Computed values

## 2H-Ag, uniaxial strain ∥ [0001]: -0.5%
SCC-DFTB (tight binding) results
atomic volume: 19.3 Å^3/atom
observed: unstrained Ag (P63/mmc): volume = 17.81 Å³/atom (diffraction)

## Ga2Al3As5 (R3m)
LDA results
formation energy from the elements: -0.41 eV/atom